{"formula": "half-Heusler ScAuSn", "sg": "F-43m, cubic", "xc": "HSE06", "theoretical minimum direct band gap [eV]": 1.726}
{"formula": "Au2InZn3", "sg": "P-4m2", "xc": "MACE-MPA-0 (machine-learned potential)", "elastic stiffness constant C44 [GPa]": 3.84, "VRH Poisson's ratio": 0.468}
{"formula": "AuCuZnAl", "sg": "P4mm", "xc": "SCAN", "enthalpy of formation [eV/atom]": -0.3}
{"formula": "MgCdS2", "sg": "R3m, rhombohedral", "xc": "LDA", "volume per atom [A^3/atom]": 23}
{"formula": "FePd3", "sg": "P4/mmm, tetragonal", "xc": "PBEsol", "magnetization M [μ_B/atom]": 0.0, "observed": "FePd3 (Cu3Au type, Pm-3m): saturation moment per atom = 1.1 μB (atomically ordered, low temperature)"}
{"formula": "FePb", "sg": "P6/mmm, hexagonal", "xc": "r²SCAN", "volume per atom [A^3/atom]": 21}
{"formula": "Hg4CdSe2Te3", "sg": "Imm2", "xc": "SOGGA", "G_Hill [GPa]": 13.91, "isotropic Young's modulus in the Voigt–Reuss–Hill (VRH) scheme [GPa]": 37.97, "VRH Poisson's ratio": 0.365, "longitudinal sound velocity v_l (polycrystalline) [km s⁻¹]": 2.934, "transverse wave speed c_T in a polycrystalline solid [km s⁻¹]": 1.351, "Debye temperature (elastic) [K]": 143.2}
{"formula": "Ga4Al4TeSe7", "sg": "P3m1", "case": "-1% uniaxial strain along [11-20]", "xc": "PET-MAD-S 1.6+D3(BJ) (machine-learned potential)", "total energy per atom referenced to zero strain [meV/atom]": 0.710, "uniaxial stress (tension positive) [GPa]": -0.907}
{"formula": "MgCdZn2Se4", "sg": "I-42m, tetragonal", "xc": "HSE06", "theoretical E_g [eV]": 2.4}
{"formula": "Cd3BeS3Te", "sg": "R3m, rhombohedral", "xc": "evGW0@r2SCAN", "theoretical E_g [eV]": 2.2}
{"formula": "Zn2CdHgS3Se", "sg": "Amm2, orthorhombic", "xc": "HSE06", "maximum first-shell bond length around mercury [Å]": 2.571}
{"formula": "In5AlP4As2", "sg": "P3m1", "xc": "HSE06", "enthalpy of formation [eV/atom]": -0.4}
{"formula": "CsTaOBrCl3", "sg": "P1", "xc": "TPSS", "remark": "doubtful", "conduction-band effective mass [m_0]": 2.59}
{"formula": "Zn3PdAg", "sg": "C2/c, monoclinic", "case": "at 2.5 GPa", "xc": "PET-OMAD-S (machine-learned potential)", "volume per atom [A^3/atom]": 14}
{"formula": "VP2", "sg": "C2/m, monoclinic", "xc": "r2SCAN+SOC", "volume per atom [A^3/atom]": 14}
{"formula": "TiCr2", "sg": "Fd-3m, cubic", "xc": "PBEsol", "volume per atom [A^3/atom]": 13, "observed": "TiCr2 (P63/mmc): volume = 14.05 Å³/atom (diffraction)"}